Simulation summary

| formula | space group | method | volume [Å³/atom] | lab value |
|---|---|---|---|---|
| Ba3P2O8 | R-3m | PBEsol | 14.4 | volume 14.54 Å³/atom (diffraction) |